Calculated properties

[HSE06+D3(BJ)] V2CAsP [P2/m, #10]: average volume per atom = 11.5 Å³ per atom
[DFT (PBEsol)] Sn2LiNaF6 [R3, #146]: average volume per atom = 15.2 Å³ per atom
[PET-OMAD-S (machine-learned potential)] SnGeP2 [I-42d, #122]: average volume per atom = 22.0 Å³ per atom
[DFT (PBEsol)] In2Al5As4P3 [R3m], +0.5% biaxial strain in the (0001) plane: average volume per atom = 23.3 Å³ per atom
[PET-MAD-S 1.6 (machine-learned potential)] RhYC2 [Amm2, #38], uniaxially strained by +2% along [010]: average volume per atom = 13.4 Å³ per atom
[HISS] NiCuSi4 [R-3m, #166]: average volume per atom = 13.7 Å³ per atom
[GFN1-xTB (tight binding)] GeSi5N8 [F-43m, #216], under 6 GPa: average volume per atom = 9.0 Å³ per atom
[HSE06 hybrid DFT] Nb5TiC3 [R3, #146]: average volume per atom = 13.7 Å³ per atom
[r2SCAN-L] IrPTe [Pmn2_1, #31]: average volume per atom = 19.5 Å³ per atom
[DFT (PBEsol)] InKO2 [R-3m, #166]: average volume per atom = 14.4 Å³ per atom
[DFT (PBEsol)] Al2BAs3 [I-4m2, #119], under 8 GPa: average volume per atom = 18.1 Å³ per atom
[DFT (PBEsol)] InGaS2 [I4/mcm]: average volume per atom = 22.2 Å³ per atom
[r2SCAN meta-GGA] SnMoTa3P3 [Amm2, #38]: average volume per atom = 16.8 Å³ per atom
[DFT (PBEsol)] TiCrNaS4 [Cm, #8]: average volume per atom = 19.6 Å³ per atom
[DFT (PBEsol)] TlPS3 [Immm, #71]: average volume per atom = 23.6 Å³ per atom; vs expt.: volume 24.65 Å³/atom (diffraction)
[BEEF-vdW] RuPt3 [Cmmm]: average volume per atom = 15.4 Å³ per atom